rock salt OSr
functional: DFT (PBEsol)
ρ_calc: 5.085 g/cc
average nearest-neighbour interatomic distance: 2.567 angstrom
a-axis lattice constant: 5.134 angstrom
⟨dNN⟩ (Sr site, 6-fold coordination): 2.567 angstrom
measured: density = 4.9 g/cm³, a = 5.16 Å (cubic)

B2 AgSc (Pm-3m)
functional: DFT (PBEsol)
bulk modulus: 93 GPa

BaCu2Se2 (I4/mmm), (001) plane strained biaxially by -0.5%
functional: DFT (PBE)
remark: doubtful
directional harmonic mean hole mass ⟨1/mh*⟩⁻¹: 0.280 m0

hexagonal Na3Sb, (0001) plane strained biaxially by +2%
functional: DFT (PBEsol)
lowest Γ-point phonon frequency excluding acoustic modes (imaginary reported as negative): 43.87 cm-1

TaNbIr6 (Fm-3m)
functional: DFT (LDA)
formation energy per atom: -0.66 eV atom⁻¹

Se4SnZr (I-4), at the lattice parameters of SnGeSe4
functional: hybrid DFT (HSE06)
calculated minimum direct band gap: 2.122 eV

rock salt PbS
functional: DFT (PBEsol)
bulk modulus: 60 GPa
measured: bulk modulus = 59.3 GPa (galena, single crystal, 298 K, from single-crystal elastic constants)

TaC (P-62m), on the lattice of TaN
functional: DFT (LDA)
density of states N(E) averaged over approximately EF ± 0.2 eV: 0.661 states/eV per atom

AlAsB2P2 (I-4m2), uniaxial strain ε = +1% along [001]
functional: PET-OMAD-S (machine-learned potential)
average κL at room temperature: 105.4 W/(m K)
phonon thermal conductivity perpendicular to the c-axis at room temperature: 125.6 W/(m K)
average κL at room temperature (isotopically pure): 107.5 W/(m K)

Li5Zr2 (R-3m)
functional: DFT (PBEsol)
V/N: 19.2 Å³ per atom

zinc blende CdSe
functional: DFT (PBEsol)
vt (polycrystal): 1.649 km s⁻¹
θD from the mean sound velocity: 181.7 K
measured: CdSe (P63mc): Debye temperature = 180 K; CdSe (hexagonal, class 6mm, P63mc): transverse speed of sound = 1540 m/s (piezoelectrically stiffened shear mode v4D)

BeSe2Zn (R3m), (0001) plane strained biaxially by +0.5%
functional: DFT (PBEsol)
a-axis lattice constant: 3.825 angstrom
c: 18.68 angstrom
ρ_calc: 4.890 g/cc
average nearest-neighbour interatomic distance: 2.280 angstrom
shortest bond length from Be to its first coordination sphere: 2.209 angstrom
maximum first-shell bond length around beryllium: 2.306 angstrom

In2N4ScY (P4mm)
functional: GW (G0W0 from PBE)
calculated energy gap: 1.35 eV

NbTaMo2 (Fm-3m)
functional: DFT (r2SCAN)
electrical resistivity at 300 K: 4.6 μΩ-cm

B2 AlRh, -1.5% strain along [111], no Poisson relaxation
functional: DFT (PBEsol)
average nearest-neighbour interatomic distance: 2.535 angstrom
shortest bond length from Rh to its first coordination sphere: 2.535 angstrom
maximum first-shell bond length around rhodium: 2.570 angstrom

A15 SnTa3
functional: DFT (PBE)
density of states N(E) averaged over approximately EF ± 0.2 eV: 1.119 states/eV per atom

IrPtW2 (Pmm2)
functional: DFT (PBE)
remark: doubtful: it includes the strain energy of another functional's geometry
formation energy per atom: -0.29 eV atom⁻¹

AlH3 (R-3c), pressurized to 15 GPa
functional: GLLB-SC
directional harmonic mean hole mass ⟨1/mh*⟩⁻¹: 0.727 m0

ordered Mg0.5Hg0.5S (P-4m2), uniaxial strain ε = -1% along [001]
functional: RPBE+SOC
calculated energy gap: 1.33 eV

TaMoN2 (P-6m2)
functional: DFT (PBE)
formation energy per atom: -0.67 eV atom⁻¹

ReSTe (F-43m)
functional: DFT (PBEsol)
bulk modulus: 81 GPa

rhombohedral LaGaO3 (R-3c)
functional: DFT (PBEsol)
V/N: 11.7 Å³ per atom
measured: volume = 11.91 Å³/atom (diffraction)

BNb2 (P-3m1)
functional: DFT (PBEsol)
V/N: 14.4 Å³ per atom

HfAu2In (Fm-3m)
functional: PET-OMAD-S (machine-learned potential)
formation energy per atom: -0.43 eV atom⁻¹

Mo2PSi (P-6m2)
functional: DFT (PBE)
density of states N(E) averaged over approximately EF ± 0.2 eV: 0.472 states/eV per atom
average vF: 4.278 10⁵ m/s

rutile GeO2 (P42/mnm), +0.5% biaxial strain in the (001) plane
functional: DFT (PBEsol)
V/N: 9.5 Å³ per atom
measured: unstrained GeO2 (P42/mnm): volume = 9.23 Å³/atom (diffraction)

α-Ti, (0001) plane strained biaxially by +1.6%
functional: DFT (PBEsol)
lattice strain Δd/d0 of the (0001) planes: -1.327 %

zinc blende InP (F-43m), uniaxial strain ε = -1% along [111]
functional: DFT (LDA)
lowest Γ-point phonon frequency excluding acoustic modes (imaginary reported as negative): 310.8 cm-1

CsCl-type IrGa (Pm-3m)
functional: DFT (PBEsol)
V/N: 13.8 Å³ per atom
measured: volume = 13.55 Å³/atom (diffraction)

B2 ReTi
functional: DFT (PBEsol)
density of states N(E) averaged over approximately EF ± 0.4 eV: 0.874 states/eV per atom
Hill-averaged shear modulus GH: 88.21 GPa
aggregate Young's modulus Y (VRH): 236.8 GPa
elastic stiffness coefficient c11: 394.5 GPa
elastic stiffness coefficient c12: 177.9 GPa
elastic stiffness coefficient c44: 76.89 GPa

half-Heusler TiNiSn (F-43m)
functional: GW (G0W0 from PBE)
calculated minimum direct band gap: 1.673 eV

RuO2 (P42/mnm)
functional: DFT (r2SCAN)
density of states N(E) averaged over approximately EF ± 0.2 eV: 0.485 states/eV per atom